Computed values

Calculations on hexagonal ScPd2Al3 (P6/mmm) with PET-OMat-S (machine-learned potential) yield a frequency of the lowest Γ-point optical mode (negative values denote imaginary frequencies) of -70.57 cm⁻¹.
Calculations on rhombohedral Mg5Be2Se3Te4 (R3m) with HSE06 yield a theoretical density of 3.876 g/cc, a mean distance to the closest neighbouring atom of 2.528 Å, an a-axis lattice constant of 4.227 Å, a c-axis length of 73.67 Å and an average of the 4 shortest interatomic distances from the Be site of 2.498 Å.
With PBEsol, we obtain for orthorhombic Co5CuAl6 (Cmmm) a B0 of 178 GPa.
Calculations on tetragonal Rh4Ir2In2BC (I4/mmm) with HSE06 (remark: doubtful: it includes the strain energy of another functional's geometry) yield a formation energy of -0.3 eV per atom.
Calculations on rhombohedral H4PbPCl3 (R3) with HSE06 yield a calculated bandgap of 2.7 eV.
Calculations on triclinic C6H6N2O2Te (P-1) (at 1.5 GPa) with r2SCAN+D3(BJ) yield an average volume per atom of 10 A^3/atom.
With HSE06, we obtain for tetragonal Cs2InF5 (P4/mmm) (remark: doubtful) a directional harmonic mean hole mass ⟨1/mh*⟩⁻¹ of 6.183 m_e.
Calculations on Ca6Sc2O (Fm-3m) with r2SCAN+D3(BJ)-ATM yield an average volume per atom of 31 A^3/atom.
With PET-OMat-S (machine-learned potential), we obtain for Co3NiCu2 (P4mm) (+1% biaxial strain in the (001) plane) an average volume per atom of 11 A^3/atom.
With PBEsol, we obtain for tetragonal K5AgO2Se (P4/mmm) (+2% [001] uniaxial strain) an E_strain of 1.682 meV atom⁻¹ and a uniaxial stress (+ tensile, − compressive) of 0.953 GPa.
With HSE06, we obtain for triclinic MgSb4O8 (P-1) (keeping the MgBi4O8 lattice) a calculated bandgap of 2.5 eV.
Calculations on rhombohedral InAl6P7 (R3m) (-2% [11-20] uniaxial strain) with PBEsol yield a calculated minimum vertical band gap of 1.887 eV.
With r2SCAN, we obtain for orthorhombic Sc6ZrTa (Pmm2) a formation energy of 0.1 eV per atom.
Calculations on SnCu3O4 (Pmm2) with RPA@r2SCAN (remark: doubtful: it includes the strain energy of another functional's geometry) yield an E − E(I-42m ordering) of 23.35 meV atom⁻¹.
Calculations on Cs2AuBi (Cmcm) with SG4 yield a conduction-band effective mass of 0.21 m_e.
With rev-vdW-DF2, we obtain for orthorhombic SiSe2 (Ibam) (at 4 GPa) an average volume per atom of 23 A^3/atom. Experiment gives SiSe2 (Ibam) at ambient pressure a volume of 28.28 Å³/atom (diffraction).
Calculations on orthorhombic NiAg5 (Cmmm) with EAM (force field) (remark: without LO-TO splitting) yield a highest-frequency Γ mode without LO–TO splitting of 187 cm⁻¹.
With SevenNet-l3i5 (machine-learned potential), we obtain for tetragonal HfTiRhAg3 (P4mm) an average volume per atom of 17 A^3/atom.
Calculations on SrRhAg2F8 (I-4m2) with PBEsol yield an average volume per atom of 13 A^3/atom.
Calculations on tetragonal Ti5Te4 (I4/m) ((100) plane strained biaxially by +0.8%) with r2SCAN yield a c-axis length of 3.787 Å, a theoretical density of 6.329 g/cc, a mean distance to the closest neighbouring atom of 2.802 Å, a min. Ti–1NN distance of 2.787 Å, a distance from Ti to its farthest first-shell neighbor of 2.970 Å and a lattice strain Δd/d0 of the (100) planes of -0.878 %. When unstrained Ti5Te4 (Ti5Te4 type, I4/m) is measured, a = 10.16, c = 3.77 Å.
With LDA, we obtain for orthorhombic ZrSnTe10 (Amm2) (at 4 GPa) a calculated bandgap of 0.0 eV.
Calculations on SrAl2P2 (P63/mmc) with LAK yield a calculated bandgap of 0.6 eV.
Calculations on cubic Ca6VSO7 (F-43m) with r2SCAN (remark: doubtful: the average over energy may be far from the value at the Fermi level itself, and can even change the other way) yield a DOS near EF (about ±0.4 eV) of 0.275 states/eV per atom.
Calculations on tetragonal ScTiCo2 (P4/mmm) with r2SCAN yield an average volume per atom of 14 A^3/atom.
Calculations on C26H8Br2F14N2O4 (P-1) with GW (G₀W₀@PBEsol) yield a calculated bandgap of 3.5 eV.
With GLLB-SC, we obtain for monoclinic BaSBr (C2/m) a conduction-band effective mass of 0.92 m_e.
Calculations on monoclinic Sr2Si3O8 (C2/m) with r2SCAN yield a formation energy of -3.0 eV per atom.
With PBEsol, we obtain for rhombohedral Ge3Si4C3 (R3m) an average volume per atom of 15 A^3/atom.
Calculations on rhombohedral ordered CoGa0.75Al0.25 (R-3m) with r2SCAN yield a DOS near EF (about ±0.2 eV) of 0.570 states/eV per atom.
Calculations on tetragonal ordered Ta3W0.5Mo0.5 (I4/mmm) ((110) plane strained biaxially by +0.5%) with r2SCAN yield a lattice strain Δd/d0 of the (110) planes of -0.558 %.
With r2SCAN, we obtain for orthorhombic Zr2TiRh3 (Immm) (+4.5% [001] uniaxial strain) a distance from Ti to its farthest first-shell neighbor of 2.652 Å and a mean lateral strain ε_lat of -1.286 %.
With AM05, we obtain for orthorhombic RuPt4NiSi4 (Amm2) (remark: doubtful) a DOS near EF (about ±0.2 eV) of 0.419 states/eV per atom.